{"compound": "LaInOSe2", "space_group": "Aem2", "system": "(1 1 0) face, 10.6 Å film", "method": "DFT (PBEsol)", "surface energy γ [J m-2]": 0.61}
{"compound": "Ta2Fe3Co", "system": "(10-10)-oriented film, about 12 Å thick (on the ordered crystal's own axes)", "method": "HSE03", "mean density of states in a window of roughly ±0.2 eV centred on E_F [states/eV per atom]": 0.588, "spin polarisation of the electronic states near the Fermi level [%]": 18.80, "maximum atom-resolved spin moment [Bohr magnetons]": 3.164}
{"compound": "CaCu2O3", "space_group": "Pmmn", "method": "LDA+U", "mean density of states in a window of roughly ±0.4 eV centred on E_F [states/eV per atom]": 0.280}
{"compound": "ordered Ga1.5Al0.5NP", "space_group": "R3m", "system": "substitutional carbon impurity at the nitrogen site (next to 4 Ga), 25% C", "method": "DFT (PBEsol)", "mean density of states in a window of roughly ±0.4 eV centred on E_F [states/eV per atom]": 0.154}
{"compound": "Mo3Co3Al2", "space_group": "R32", "method": "MACE-MPA-0 (machine-learned potential)", "remark": "without LO-TO splitting", "highest Γ-point phonon frequency [1/cm]": 294}
{"compound": "SrSbS2I", "space_group": "P2_1/m", "system": "(0 1 0) face, 15.7 Å film", "method": "r2SCAN meta-GGA", "conduction band minimum below the vacuum level [eV]": 3.33}
{"compound": "Cs2PdS2", "space_group": "Immm", "method": "r2SCAN meta-GGA", "atomic volume [Å³/atom]": 29.4}
{"compound": "ZrNbIr10", "space_group": "C2/m", "method": "r2SCAN meta-GGA", "average distance between Nb and its 12 nearest neighbours [Å]": 2.755, "average distance between Zr and its 12 nearest neighbours [Å]": 2.778}
{"compound": "La3NiSn", "space_group": "P63/mmc", "method": "PBEsol+DMFT", "long-time d-shell moment in the paramagnet (maximum over sites) [Bohr magnetons]": 0.077, "largest instantaneous d-electron local moment [Bohr magnetons]": 1.031, "quasiparticle mass renormalisation": 1.065}
{"compound": "PtPd3Bi8", "space_group": "R-3", "system": "substitutional germanium impurity at the bismuth site (next to 1 Bi and 3 Pd), 1 in 16", "method": "HSE06 hybrid DFT", "mean density of states in a window of roughly ±0.4 eV centred on E_F [states/eV per atom]": 0.369}
{"compound": "RaAs2O6", "space_group": "P-31m", "system": "(11-20) surface, 9.9 Å film", "method": "HSE06 hybrid DFT", "ionization potential (IP) [eV]": 7.88}
{"compound": "rhombohedral neodymium oxyfluoride", "system": "(11-20) face, 3.9 Å film", "method": "HSEsol", "conduction band minimum below the vacuum level [eV]": 1.09}
{"compound": "Y2Ni3", "space_group": "Cmce", "system": "(1 1 0) face, 8.8 Å film", "method": "HSE06 hybrid DFT", "remark": "doubtful: it includes the strain energy of another functional's geometry", "surface energy γ [J m-2]": 1.51}
{"compound": "Na3CaTa4N8", "space_group": "R-3m", "method": "DFT (PBEsol)", "calculated E_g [eV]": 0.00}
{"compound": "In8Sn3", "space_group": "C2/m", "system": "(1 1 0) face, 8.7 Å film", "method": "WC", "work function Φ [eV]": 3.78}
{"compound": "ordered WS1.5Te0.5", "space_group": "C2/m", "method": "BEEF-vdW", "remark": "doubtful: it includes the strain energy of another functional's geometry", "ΔE_f [eV per atom]": -0.60}
{"compound": "Zn2VO4", "space_group": "Imma", "method": "HSE12s", "calculated largest gap near E_F [eV]": 3.583, "calculated energy of the lowest unoccupied state relative to the highest occupied state [eV]": 3.583, "maximum atom-resolved spin moment [Bohr magnetons]": 0.865}
{"compound": "perovskite calcium metaplumbate", "system": "(1 0 0) face, 11.8 Å film", "method": "HISS", "remark": "doubtful: it includes the strain energy of another functional's geometry", "surface energy γ [J m-2]": 1.11}
{"compound": "Au3AgIn5", "space_group": "I-4m2", "system": "(100) surface, 9.2 Å film", "method": "WC", "remark": "doubtful: it includes the strain energy of another functional's geometry", "surface energy γ [J m-2]": 0.81}
{"compound": "Fe4Pt5Ni", "space_group": "P4/mmm", "system": "substitutional zinc impurity at the iron site (site 2 of 2), 25% Zn", "method": "DFT-LDA", "mean density of states in a window of roughly ±0.4 eV centred on E_F [states/eV per atom]": 1.806, "net spin magnetization integrated over the cell [Bohr magnetons]": 0.078, "maximum atom-resolved spin moment [Bohr magnetons]": 0.065}
{"compound": "ordered CdSe0.2Te0.8", "space_group": "Imm2", "system": "(1 0 0) face, 9.1 Å film", "method": "HSE06 hybrid DFT", "calculated E_g [eV]": 2.18, "measured": "bulk CdSe0.2Te0.8 (alloy, F-43m): band gap 1.43 eV (photoluminescence)"}
{"compound": "HfAuIn", "space_group": "I4/mmm", "system": "(1 1 0) face, 4.8 Å film", "method": "HSE12", "remark": "doubtful: it includes the strain energy of another functional's geometry", "surface energy γ [J m-2]": 1.27}
{"compound": "Ti5IrGa2", "space_group": "I4/mmm", "system": "substitutional aluminum impurity at the gallium site, 12.5% Al", "method": "DFT (PBEsol)", "mean density of states in a window of roughly ±0.4 eV centred on E_F [states/eV per atom]": 0.829}
{"compound": "BaAg10Zn2", "space_group": "P-1", "system": "neutral Zn vacancy, 26-atom cell", "method": "DFT (PBEsol)", "mean density of states in a window of roughly ±0.4 eV centred on E_F [states/eV per atom]": 0.326}